{"formula": "Ga7N2P5", "sg": "R3m", "case": "+0.5% biaxial strain in the (0001) plane", "xc": "DFT-LDA", "E_strain [meV/atom]": 0.566, "⟨σ_∥⟩ (tension positive) [GPa]": 1.031}
{"formula": "BaLaNi2O5", "sg": "No. 123", "xc": "PBE+U", "volume [A^3/atom]": 13.7}
{"formula": "YLuTa2O8", "sg": "No. 3", "xc": "mBJ", "electron effective mass m* [m₀]": 2.60}
{"formula": "WRe", "sg": "Cmmm", "xc": "r2SCAN meta-GGA", "lowest optical phonon frequency at Γ (imaginary shown as negative) [cm⁻¹]": 99.67}
{"formula": "Gd2O3", "sg": "No. 115", "experimental value": "Gd2O3 (cubic C-type, Ia-3): bulk modulus = 118 GPa (Birch-Murnaghan fit with free pressure derivative 13.9, uncertainty 21 GPa, high-pressure XRD)", "xc": "DFT (PBEsol)", "K_0 [GPa]": 112}
{"formula": "CdGeAs2", "sg": "No. 39", "experimental value": "CdGeAs2 (I-42d): density = 5.6 g/cm³ (crystalline state)", "xc": "r2SCAN meta-GGA", "unit-cell parameter a [Å]": 8.422, "cell length b [Å]": 8.382, "lattice parameter c [Å]": 11.57, "crystal density [g/cm³]": 5.449, "average nearest-neighbor distance [Å]": 2.468}
{"formula": "CdI2", "case": "two-dimensional (2D) nanosheet", "xc": "GLLB-SC", "direction-averaged hole mass m_h (harmonic mean) [m₀]": 0.716}
{"formula": "WS3", "sg": "No. 191", "xc": "r2SCAN meta-GGA", "N(E) within ~0.4 eV of E_F [states/eV per atom]": 0.479}
{"formula": "Ba3ZrTi2O9", "sg": "Pmm2", "case": "+3.38% shear strain between [100] and [010]", "xc": "PET-MAD-S 1.6 (machine-learned potential)", "E_strain [meV/atom]": 1.926, "shear stress [GPa]": 3.491}
{"formula": "monoclinic Ni4B3", "xc": "r2SCAN meta-GGA", "N(E) within ~0.4 eV of E_F [states/eV per atom]": 0.398}
{"formula": "Pb5STe4", "sg": "I4/mmm", "xc": "DFT (PBE)", "volume [A^3/atom]": 33.9}
{"formula": "ScCuOTe", "sg": "No. 25", "xc": "DFT (PBEsol)", "K_0 [GPa]": 81}
{"formula": "fluorite-type SrCl2", "sg": "Fm-3m", "experimental value": "volume = 28.30 Å³/atom (diffraction)", "xc": "PBE+D2", "volume [A^3/atom]": 29.2}
{"formula": "VSSe", "case": "two-dimensional (2D) nanosheet, +1% biaxial strain in its plane", "xc": "rSCAN", "remark": "doubtful", "vacuum work function [eV]": 5.37}
{"formula": "CrAlB3", "sg": "Cm", "case": "-2% biaxial strain in the (001) plane", "xc": "DFT (PBEsol)", "E_strain [meV/atom]": 12.71, "⟨σ_∥⟩ (tension positive) [GPa]": -11.63}
{"formula": "Ga4TeSeS2", "case": "two-dimensional (2D) nanosheet", "xc": "DFT (PBEsol)", "remark": "doubtful", "IP [eV]": 5.24}